Crystal & Symmetry & System & Method & Result & experiment \\
\hline
metacinnabar (HgS) & - & - & HSE06 & computed widest gap near the Fermi level 0.370 eV; computed gap between filled and empty levels 0.370 eV & HgS (F-43m): optical gap = 0.54 eV (film, absorption edge from transmission and reflection) \\
NaAgV2O4F4 & P2/c & - & DD-RSH-CAM & computed widest gap near the Fermi level 4.739 eV; computed gap between filled and empty levels 4.739 eV & - \\
Pb6S5Se & P-3m1 & neutral Pb vacancy (site 3 of 3), 36-atom cell & r2SCAN & computed widest gap near the Fermi level 0.837 eV; computed gap between filled and empty levels 0.000 eV & - \\
La4SSe5 & Immm & neutral La monovacancy (next to 6 Se), 30-atom cell & HSE06 & computed widest gap near the Fermi level 1.158 eV; computed gap between filled and empty levels 0.000 eV & - \\
CaMg2Al2N4 & Cm & - & HSE06 & computed widest gap near the Fermi level 3.406 eV; computed gap between filled and empty levels 3.406 eV & - \\
Ca2IrNiO6 & C2/m & Pt substitutional on Ir, 1 in 4 & r²SCANh & computed widest gap near the Fermi level 0.273 eV; computed gap between filled and empty levels 0.215 eV; net spin moment of the cell 13 μB; largest spin moment on one atom 1.736 μB & - \\
Ta2O5 & Pmmn & - & r²SCAN+D3(BJ)-ATM & computed widest gap near the Fermi level 2.858 eV; computed gap between filled and empty levels 2.858 eV & Ta2O5 (Amm2): band gap = 4.0 eV (powder, diffuse reflectance) \\
Ag2HgSnS4 & Pmn21 & Se substituting for S (site 2 of 3), 1 in 16 & r²SCANh & computed widest gap near the Fermi level 0.965 eV; computed gap between filled and empty levels 0.965 eV & undoped Ag2HgSnS4 (wurtzite-stannite, Pmn21): band gap = 1.32 eV \\